Computed values

InGaAlAs3 (space group No. 156), keeping the InGaAlP3 lattice | DFT-PBEsol | average distance from each atom to its closest neighbor 2.392 angstrom | ⟨d⟩ from the As site to its 4 NNs 2.426 angstrom
Zr4SiC (space group No. 74), under biaxial strain of +1.6% in the (001) plane | DFT-PBEsol | unit cell dimension a 6.870 angstrom | unit cell dimension b 7.132 angstrom | cell parameter along the c axis 9.689 angstrom | calculated density 5.667 g/cm^3 | average distance from each atom to its closest neighbor 2.345 angstrom | shortest Si–X distance (X in the first shell) 2.562 angstrom
TaMoN (space group No. 129), under biaxial strain of -2.25% in the (110) plane | DFT-r2SCAN | unit cell dimension a 3.066 angstrom | cell parameter along the c axis 7.659 angstrom | calculated density 13.43 g/cm^3 | average distance from each atom to its closest neighbor 2.154 angstrom | shortest Ta–X distance (X in the first shell) 2.155 angstrom | first-shell Ta bond distance (max.) 2.231 angstrom; vs measured: unstrained TaMoN (Z phase, filled θ-CuTi type, P4/nmm): a = 3.081, c = 7.8 Å
InGa3N3Sb (space group No. 156), under biaxial strain of -2.4% in the (0001) plane | rVV10 | DOS within ~0.2 eV of EF 0.129 states/eV per atom | strain energy per atom 17.63 meV per atom | avg. in-plane stress (+ = tension) -7.311 GPa
CdV2O6 (space group No. 225) | PET-MAD-S 1.6+D3(BJ) (machine-learned potential) (remark: without LO-TO splitting) | ω_max(Γ) 949 cm-1
AuSe2 (space group No. 58) | PET-OMat-S (machine-learned potential) | average volume per atom 27.2 Å3/atom
Ga4As3Bi (space group No. 25), under biaxial strain of +0.75% in the (001) plane | DFT-PBEsol | DOS within ~0.2 eV of EF 0.019 states/eV per atom | strain energy per atom 0.705 meV per atom | avg. in-plane stress (+ = tension) 0.695 GPa
WMoSe6 (space group No. 99) | DFT-PBEsol (remark: doubtful: it relaxed to a cell whose proportions differ from the given one's by over 8%) | heat of formation 0.20 eV/atom
TaWRu3Co3 (space group No. 99) | revTPSS | DOS within ~0.2 eV of EF 0.818 states/eV per atom
GaAl3P3As (space group No. 25), keeping the InAl3P3As lattice | DFT-HSE06 | theoretical min. direct gap 2.331 eV
Pb3Hf2SnO9 (space group No. 6), keeping the Pb3Ti2SnO9 lattice | DFT-r2SCAN (remark: doubtful) | directionally averaged hole effective mass (harmonic mean) 0.682 m0
TaNb3P4 (space group No. 25) | DFT-PBE (remark: without LO-TO splitting) | ω_max(Γ) 386 cm-1
Ge8SSe5Te2 (space group No. 6) | DFT-r2SCAN (remark: doubtful: it includes the strain energy of another functional's geometry) | heat of formation -0.14 eV/atom
Nb3ReS4Se4 (space group No. 156), under biaxial strain of -1% in the (0001) plane | r2SCAN+D3(BJ) | strain perpendicular to the (0001) plane 0.295 %
TiRuCoNi (space group F-43m) | DFT-r2SCAN | DOS within ~0.2 eV of EF 0.405 states/eV per atom | average Fermi velocity 2.239 10⁵ m/s | spin polarization near the Fermi level -52.94 % | maximum site-projected spin moment 2.040 μB
Ti2VCN2 (space group No. 12), C2/m-ordered | PET-MAD-S 1.6 (machine-learned potential) | vt (polycrystal) 5.335 km s⁻¹ | θD from elastic constants 835.3 K
Bi2RuFeO6 (space group No. 12), P = 4.5 GPa | DFT-r2SCAN | first-shell Bi bond distance (max.) 2.190 angstrom | volumetric strain -3.116 %
TiPt3S6Se2 (space group No. 156), under biaxial strain of -1.2% in the (0001) plane | GFN1-xTB (tight binding) | DOS within ~0.4 eV of EF 0.646 states/eV per atom | strain energy per atom 1.630 meV per atom | avg. in-plane stress (+ = tension) -1.069 GPa
InGa2P3 (space group No. 20), keeping the InGa2As3 lattice | DFT-PBEsol | electron effective mass m* 0.04 m0
InAlS3 (space group No. 194) | DFT-r2SCAN | electron effective mass m* 0.19 m0
CrTiNbN3 (space group P3m1) | TPSS | DOS within ~0.4 eV of EF 0.388 states/eV per atom | spin polarization near the Fermi level -10.01 % | maximum site-projected spin moment 2.319 μB
Mo2Se3Te (space group P3m1), -0.75% biaxial strain in the (0001) plane | DFT (LDA) | theoretical bandgap energy 0.53 eV; vs measured: Mo2Se3Te (alloy, P63/mmc): optical gap = 1.42 eV (1 layer, photoluminescence peak)
TaOsInZn (space group No. 99), P = 8 GPa | PET-OMAD-S (machine-learned potential) | average volume per atom 15.5 Å3/atom
Cs2O6BrCl (space group No. 8) | DFT-PBEsol | heat of formation -0.83 eV/atom
Al3SbAs2 (space group No. 156) | PET-OMAD-S+D3(BJ) (machine-learned potential) | wavenumber of the lowest-lying optical phonon at the Brillouin zone centre (negative if imaginary) 36.00 cm-1
CoCu3Al3 (space group No. 44), under biaxial strain of +2.25% in the (100) plane | MACE-MPA-0 (machine-learned potential) | strain energy per atom 7.637 meV per atom | avg. in-plane stress (+ = tension) 4.229 GPa
InGaAl2Se6 (space group No. 146) | MACE-MPA-0 (machine-learned potential) | average volume per atom 22.6 Å3/atom
CsRbGe2Cl6 (space group No. 6) | DFT (LDA) | theoretical bandgap energy 3.41 eV
Na2KS3 (space group No. 38), +1.5% strain applied along the [100] axis | PET-OMAD-S (machine-learned potential) | average volume per atom 24.9 Å3/atom
rock-salt MgS | DFT (LDA) | bulk modulus B 78 GPa; vs measured: bulk modulus = 78.9 GPa (powder, high-pressure equation of state)
AlB2N3 (space group No. 155), P = 1 GPa | r2SCAN+rVV10 | theoretical bandgap energy 2.52 eV
HfPdSiP (space group No. 129) | DFT (LDA) | DOS within ~0.2 eV of EF 0.577 states/eV per atom